KBiZr2O6 in C2/m, +1.5% biaxial strain in the (010) plane / PBE / average electron effective mass: 1.26 m_0
Zn2SSe in P3m1 / PBE / a-axis lattice constant: 3.946 Å / unit cell dimension c: 6.480 Å / ρ_calc: 4.596 g/cm^3 / mean nearest-neighbor separation: 2.390 Å / minimum first-shell distance around Se: 2.450 Å / distance from Se to its farthest first-shell neighbor: 2.487 Å
NdNi2Si2 in I4/mmm / PBEsol / cell volume per atom: 15.1 Å3/atom; vs measured: volume = 15.53 Å³/atom (diffraction)
Ga2AlP3 in P3m1, +1% biaxial strain in the (0001) plane / PBE / strain energy: 2.501 meV/atom / average of the two in-plane principal stresses (tension taken as positive): 1.701 GPa
HfCrO5 in Pm / PBE (remark: doubtful) / cell volume per atom: 12.6 Å3/atom
Na2BiSbO6 in R3 / PBE / average electron effective mass: 0.42 m_0
ZrO2 in Pbcn / rigid-ion Morse (force field) / cell volume per atom: 12.7 Å3/atom; vs measured: ZrO2 (P21/c): volume = 11.73 Å³/atom (298 K, diffraction)
Pb4S2SeTe in I-4m2 / r2SCAN / hole eff. mass (directional harmonic avg.): 0.124 m_0
YInAl2N4 in C2/m / r2SCAN / E_f: -1.06 eV atom⁻¹
CoNi2Sn6 in I4/mmm / SevenNet-0 (machine-learned potential) / cell volume per atom: 20.6 Å3/atom
La4InSnSi4 in P4/m, on the lattice of La4InSnGe4 / PBE / N(E) within ~0.2 eV of EF: 0.452 states/eV per atom / arithmetic mean of the Voigt and Reuss shear moduli: 29.60 GPa / aggregate Young's modulus Y (VRH): 74.48 GPa / elastic stiffness c11: 71.01 GPa / elastic stiffness c12: 31.96 GPa / elastic stiffness c13: 40.47 GPa
indium (In) in Fm-3m / PBEsol / N(E) within ~0.2 eV of EF: 0.450 states/eV per atom / mean Fermi velocity ⟨vF⟩: 14.69 10⁵ m/s / elastic stiffness c11: 44.30 GPa / elastic stiffness c12: 45.68 GPa / elastic stiffness c44: 9.99 GPa
2H-WSSe / GFN1-xTB (tight binding) (remark: doubtful: it relaxed to a cell whose proportions differ from the given one's by over 8%) / lowest optical-branch frequency at the BZ center (negative for an imaginary mode): 23.44 cm^-1
Hf3Nb2O10 in I4/mmm, -1.2% biaxial strain in the (001) plane / PET-MAD-S 1.6 (machine-learned potential) / strain energy: 6.223 meV/atom / average of the two in-plane principal stresses (tension taken as positive): -8.012 GPa
rock-salt ScN in Fm-3m / PBEsol / N(E) within ~0.2 eV of EF: 0.029 states/eV per atom / arithmetic mean of the Voigt and Reuss shear moduli: 169.3 GPa / aggregate Young's modulus Y (VRH): 402.6 GPa / elastic stiffness c11: 437.4 GPa / elastic stiffness c12: 105.0 GPa / elastic stiffness c44: 171.4 GPa
SnPbHf2O6 in Amm2, +1% biaxial strain in the (010) plane / r2SCAN / hole eff. mass (directional harmonic avg.): 0.632 m_0 / strain energy: 1.962 meV/atom / average of the two in-plane principal stresses (tension taken as positive): 2.414 GPa
Cu3Au-type Pt3In / CHGNet 0.3.0 (machine-learned potential) / lowest optical-branch frequency at the BZ center (negative for an imaginary mode): 70.63 cm^-1
KAg2PS4 in I-42m, at 2 GPa / PBEsol+D3 / cell volume per atom: 20.3 Å3/atom; vs measured: KAg2PS4 (I-42m) at ambient pressure: volume = 22.56 Å³/atom (diffraction)
Ta2WC3 in C2/m / PBEsol / N(E) within ~0.4 eV of EF: 0.361 states/eV per atom
Cu2MgHfO4 in P-3m1, on the lattice of Cu2CdHfO4 / HSE06 / calculated smallest valence-to-conduction band gap at the same k-point: 0.633 eV
NbP in I41md, at 6 GPa / PET-OMAD-S+D3(BJ) (machine-learned potential) (remark: without LO-TO splitting) / maximum zone-center phonon frequency (no LO-TO splitting): 427 cm^-1; vs measured: NbP (I41md) at ambient pressure: highest zone-centre phonon = 391 cm⁻¹ (single crystal, Raman at room temperature)
Na2MoCl3Br3 in R3m / PBE / magnetic moment: 0.22 Bohr magnetons per atom
MgZnO2 in Cm, +1% uniaxial strain along [100] / PBE / strain energy: 0.424 meV/atom / applied uniaxial stress (σ > 0 for tension): 1.179 GPa
Cu5NiSn2 in Amm2, -2% biaxial strain in the (010) plane / r2SCAN / a-axis lattice constant: 4.191 Å / b lattice parameter: 5.549 Å / unit cell dimension c: 9.380 Å / ρ_calc: 9.346 g/cm^3 / mean nearest-neighbor separation: 2.573 Å / minimum first-shell distance around Cu: 2.535 Å
BST50 (BaSrTi2O6) in P4/mmm, +1.6% uniaxial strain along [001], other dimensions held / PBE / strain energy: 2.670 meV/atom / applied uniaxial stress (σ > 0 for tension): 4.282 GPa
MgCuO2 in P3m1 / MACE-MPA-0 (machine-learned potential) / bulk modulus B: 123 GPa
Rb5PBr2 in P4/mmm / PBE+D3 / average electron effective mass: 0.25 m_0
MnCoNi2 in Pmmm, -0.8% biaxial strain in the (001) plane / PW91 (remark: not the ground state) / magnetic moment: 1.35 Bohr magnetons per atom
Y3ScNi4Sb4 in P-43m / PBEsol / ρ_calc: 7.139 g/cm^3 / mean nearest-neighbor separation: 2.670 Å / a-axis lattice constant: 6.218 Å / average distance from the Sc site to its 4 nearest neighbors: 2.625 Å
MgCd2HgSe4 in Cm / SevenNet-l3i5+D3(BJ) (machine-learned potential) / arithmetic mean of the Voigt and Reuss shear moduli: 12.32 GPa / aggregate Young's modulus Y (VRH): 34.07 GPa / Poisson's ratio (Hill): 0.382 / longitudinal wave velocity of the polycrystalline aggregate: 3.389 km/s / S-wave velocity of the polycrystalline material: 1.481 km/s / ΘD (elastic): 163.4 K
SnSiC2 in P-4m2, -3% biaxial strain in the (110) plane / PBEsol / a-axis lattice constant: 3.296 Å / unit cell dimension c: 4.577 Å / ρ_calc: 5.714 g/cm^3 / mean nearest-neighbor separation: 1.959 Å / minimum first-shell distance around Si: 1.906 Å / distance from Si to its farthest first-shell neighbor: 1.906 Å
Li4AgCl5 in R-3m, +2% uniaxial strain along [11-20], other dimensions held / PBE (remark: doubtful) / hole eff. mass (directional harmonic avg.): 2.959 m_0